K4GeO4 (P21/c): theory against experiment

Volume: measured: 18.23 Å³/atom (diffraction) | calculated: DFT-r2SCAN 18.47 Å³/atom